First-principles data

## monoclinic copper iron selenide CuFe$_2$Se$_4$ (C2/m, #12)
HSE results
remark: doubtful: the cell isn't fully relaxed
net magnetization: 0.7 μB/atom

## orthorhombic Co-Pd-Ir compound Co$_4$Pd$_3$Ir (Immm, #71)
SCAN+rVV10 results
net magnetization: 1.2 μB/atom

## orthorhombic Ru-Co-Ni compound Ru$_4$CoNi$_3$ (Imm2, #44), at 20 gigapascals
vdW-DF results
net magnetization: 0.1 μB/atom

## tetragonal CuCoC$_4$N$_4$Se$_4$ (I-4, #82)
GGA-PBEsol results
net magnetization: 0.3 μB/atom

## tetragonal Mo-Ir-Co compound MoIrCo$_6$ (P4/mmm, #123)
LDA results
net magnetization: 0.3 μB/atom

## orthorhombic Eu-Zn-In compound EuZnIn (Imm2, #44), +1.6% equibiaxial strain in (001), other strain components zero
HSE results
net magnetization: 2.4 μB/atom
measured: unstrained EuZnIn (alloy, Imma): saturation moment per atom 2.333 μB (in a saturating field, 5 K, magnetisation)

## orthorhombic Mg-Fe-Ir compound MgFeIr (Imma, #74), ↑↑↓↓ spin order
GGA-PBEsol results
net magnetization: 0.0 μB/atom

## FeIr4Ni2Pd (Pm)
AM05 results
net magnetization: 0.4 μB/atom

## tetragonal Co-Fe-Ni compound CoFe$_2$Ni$_9$ (P4/mmm, #123)
GGA-PBEsol results
net magnetization: 1.0 μB/atom

## tetragonal Mn-Fe-Co-Ga compound MnFeCo$_4$Ga$_2$ (P4/mmm, #123)
LDA results
net magnetization: 1.1 μB/atom

## rhombohedral Ta-Co-Ir compound Ta$_2$Co$_3$Ir (R-3m, #166)
PBEsol+SOC results
net magnetization: 0.3 μB/atom

## tetragonal Y-Pd-Mn-Ga compound Y$_2$PdMn$_3$Ga$_4$ (P-4m2, #115)
HSE12 results
net magnetization: 1.3 μB/atom